r2SCAN meta-GGA gives Y3CrS6 [#58] a rms displacement at 298 K (S, a) of 0.081 Å, a rms displacement at 298 K (S, b) of 0.079 Å and a rms displacement at 298 K (S, c) of 0.077 Å.
r2SCAN+U gives CaZnNiF6 [P42nm] an energy of formation of -3.01 eV per atom.
r2SCAN meta-GGA predicts that gamma′-vanadia has a nearest neighbours (V–O) of 1.58 Å.
r2SCAN+U gives VSF3 [P21/c] a rms displacement at 298 K (V, a) of 0.108 Å, a rms displacement at 298 K (V, b) of 0.103 Å, a rms displacement at 298 K (V, c) of 0.101 Å, a rms displacement at 298 K (S, a) of 0.124 Å, a rms displacement at 298 K (S, b) of 0.125 Å and a rms displacement at 298 K (S, c) of 0.109 Å.
HSE06+SOC gives hole transport in Ag2SiTe3 [#9] a Seebeck coefficient at 900 K (doping 1e+18 per cm³) of 603 μV/K, a Seebeck coefficient at 900 K (doping 1e+19 per cm³) of 442 μV/K, a Seebeck coefficient at 900 K (doping 1e+20 per cm³) of 256 μV/K and a Seebeck coefficient at 900 K (doping 1e+21 per cm³) of 104 μV/K.
r2SCAN meta-GGA gives Zn2MnPd2O8 [#12] a highest phonon frequency of 695 cm-1, a highest longitudinal phonon frequency at gamma of 689 cm-1, a mean phonon frequency of 384 cm-1, a Debye temperature of the mean phonon frequency of 736 K, a widest phonon gap of 16 cm-1 and a zero point energy of 71.4 meV/atom.
r2SCAN meta-GGA predicts that DyAl3 [#194] has a resistivity at 300 K of 13.0 μΩ cm.
r2SCAN+rVV10 gives ZrSiTe4 [#36] an isochoric specific heat at 298 K of 0.226 J/(g K).
r2SCAN meta-GGA gives cubic strontium difluoride [#225] a band edge's slope at 300 K (valence edge at a fixed lattice) of 1.26 meV/K, a band edge's zero point shift (valence edge at a fixed lattice) of 467 meV and a band edge's shift at 300 K (valence edge at a fixed lattice) of 689 meV.
r2SCAN meta-GGA gives Ca(BF4)2 [C2/m] an electron Frohlich coupling of 3.85, an electron polaron binding of 268 meV, an electron polaron mass of 1.8 m_e and a mean longitudinal polar phonon of 66 meV.
r2SCAN meta-GGA gives lead diselenite [#14] (300 K) a frequency below which heat is carried in 100 nm grains (50%) of 27 cm-1 and a frequency below which heat is carried in 100 nm grains (90%) of 323 cm-1.
r2SCAN+rVV10 predicts that Cr2S2IBr [#25] (300 K) has a median speed (heat carriers along the worst direction) of 0.86 km/s and a median lifetime (heat carriers along the worst direction) of 25 ps.
r2SCAN meta-GGA predicts that La3BeInS7 [#173] (600 K) has a lattice thermal conductivity of 1.0 W/(m K), an isotopically pure lattice thermal conductivity of 1.0 W/(m K), a lattice thermal conductivity in 100 nm grains of 0.86 W/(m K), a lattice thermal diffusivity of 0.60 mm²/s, an isochoric heat capacity of 1.73 MJ/(m³ K) and a heat capacity weighted anharmonic linewidth percent of frequency of 5.8.
r2SCAN meta-GGA gives CaMg2AsP [#156] (600 K) a median free path (heat carriers) of 13 nm, a median speed (heat carriers) of 3.1 km/s and a median lifetime (heat carriers) of 3.8 ps.
r2SCAN meta-GGA gives α-trizinc divanadate a mean linear thermal expansion (100 K) of 5.4 ppm/K, a mean linear thermal expansion (200 K) of 8.7 ppm/K, a mean linear thermal expansion (300 K) of 10.0 ppm/K, a mean linear thermal expansion (400 K) of 10.8 ppm/K, a mean linear thermal expansion (500 K) of 11.2 ppm/K and a mean linear thermal expansion (700 K) of 11.6 ppm/K. Experimentally, it has a linear thermal expansion coefficient of 18.1 10⁻⁶/K (298 to 873 K, mean coefficient).
PBEsol+SOC gives Ta4Nb4Ru [I4/mmm] a phonon energy below which half of the resistivity at 77 K lies of 16 meV.
r2SCAN+U gives BaCoTeO6 [#5] (600 K) a frequency below which heat is carried in 100 nm grains (50%) of 69 cm-1 and a frequency below which heat is carried in 100 nm grains (90%) of 259 cm-1.
r2SCAN+rVV10 predicts that Ca5As4 [Cmce] has a rms displacement along one axis at 0 K (Ca) of 0.053 Å and a rms displacement along one axis at 0 K (As) of 0.044 Å.
r2SCAN meta-GGA gives TbNi4Si [#65] a highest phonon energy of 50 meV.
r2SCAN+U predicts that NaMnSi2O6 clinopyroxene (600 K) has a median free path (heat carriers) of 12 nm, a median speed (heat carriers) of 3.9 km/s and a median lifetime (heat carriers) of 3.0 ps.
r2SCAN meta-GGA predicts that Y3AgGeS7 [P63] (at 600 K) has a frequency below which heat is carried (50%) of 47 cm-1 and a frequency below which heat is carried (90%) of 97 cm-1.
r2SCAN and HSE06 gives SrCa3Cu2O6 [Cm] a highest polar longitudinal frequency of 705 cm-1.
r2SCAN+SOC gives Bi3In3S8 [#166] (remark: The undoped crystal's own electrons and holes change the coefficient by 10 μV/K or more up to 10²¹ per cm³ at 300 K, up to 10²¹ at 600 K and up to 10²¹ at 900 K, and the second set's often at heavier doping and lower temperature too. Those values, of which some even have their sign reversed, hang on the overlap, and on giving electrons and holes the same relaxation time. r2SCAN can close a real gap. HSE06 gives these bands no gap) a undoped Seebeck coefficient with scattering by density of states (300 K) of 18 μV/K, a undoped Seebeck coefficient with scattering by density of states (600 K) of 29 μV/K and a undoped Seebeck coefficient with scattering by density of states (900 K) of 36 μV/K.
HSE06+SOC gives hole transport in Tl2TiO3 [#62] a Seebeck coefficient at 900 K (doping 1e+18 per cm³) of 796 μV/K, a Seebeck coefficient at 900 K (doping 1e+19 per cm³) of 598 μV/K, a Seebeck coefficient at 900 K (doping 1e+20 per cm³) of 399 μV/K and a Seebeck coefficient at 900 K (doping 1e+21 per cm³) of 196 μV/K.